According to DFT-r2SCAN, Sc3In3Al2N8 in P2/m, monoclinic has a volume per atom of 11.1 Å^3/atom.
According to DFT-PBEsol, Ni3In2Ge in P6/mmm, hexagonal has a volume per atom of 15.8 Å^3/atom.
At the PET-OMAD-S (machine-learned potential) level, Be3CdZn3Te7 in R3m, rhombohedral shows a volume per atom of 26.3 Å^3/atom.
At the WC level, BaSrZnAg in F-43m, cubic shows a volume per atom of 28.3 Å^3/atom.
At the PET-OMAD-S (machine-learned potential) level, YWO4 in Cmmm (-1% biaxial strain in the (001) plane) shows a volume per atom of 12.8 Å^3/atom.
At the DFT-r2SCAN level, TiCuAl4 in I4/mmm, tetragonal shows a volume per atom of 18.5 Å^3/atom.
At the MS0 level, SrAl2Si2O8 (strontium aluminosilicate) in P-3, trigonal shows a volume per atom of 13.8 Å^3/atom.
According to HISS, ZrTa3Al2 in Fmm2, orthorhombic has a volume per atom of 17.7 Å^3/atom.
At the PET-OMat-S (machine-learned potential) level, MoGaB4 in Immm, orthorhombic shows a volume per atom of 9.0 Å^3/atom.
At the r2SCAN+rVV10 level, Ge2Te3 in P-31m, trigonal shows a volume per atom of 29.5 Å^3/atom.
At the DFT-HSE06 level, RuPt in Pm-3m, cubic shows a volume per atom of 14.5 Å^3/atom.
According to DFT-r2SCAN, HfCo2In in Fm-3m, cubic has a volume per atom of 15.0 Å^3/atom.
At the DFT-HSE06 level, InBiS2 in R-3m, rhombohedral shows a volume per atom of 26.5 Å^3/atom.
According to r2SCAN+D3(BJ), CuAgS in C2/m has a volume per atom of 16.1 Å^3/atom. Experimentally, CuAgS (Pmc21) has a volume of 17.58 Å³/atom (13 K, diffraction).
At the PET-MAD-S 1.6+D3(BJ) (machine-learned potential) level, ZrSnSSe3 in P3m1, trigonal (under 0.5 GPa pressure) shows a volume per atom of 24.8 Å^3/atom.
At the HISS level, MgCd2HgTe4 in P-42m, tetragonal shows a volume per atom of 34.4 Å^3/atom.
According to WC, Al2BAs3 in P3m1 (at 3 GPa) has a volume per atom of 19.2 Å^3/atom.
At the BEEF-vdW level, Cd2HgZnTeSe2S in Pm, monoclinic shows a volume per atom of 29.5 Å^3/atom.
According to DFT-PBEsol, Sr3AlO4F in I4/mcm, tetragonal has a volume per atom of 13.9 Å^3/atom.
According to DFT-r2SCAN, AlCu in Cmcm has a volume per atom of 13.3 Å^3/atom. In experiments on AlCu (C2/m), the volume is 14.03 Å³/atom (diffraction).
At the PET-OMat-S (machine-learned potential) level, RuPt5 in Cmmm, orthorhombic shows a volume per atom of 15.3 Å^3/atom.
According to DFT (LDA), TaNbCo3Ni in R3m, rhombohedral has a volume per atom of 12.0 Å^3/atom.
According to MACE-MPA-0 (machine-learned potential), Ag2ZnSiTe4 in I-42m, tetragonal has a volume per atom of 31.0 Å^3/atom.
According to DFT-r2SCAN, Hf3N4 (hafnium(IV) nitride) in Fd-3m, cubic has a volume per atom of 13.2 Å^3/atom. Experimentally, Hf3N4 (I-43d) has a volume of 10.75 Å³/atom (diffraction).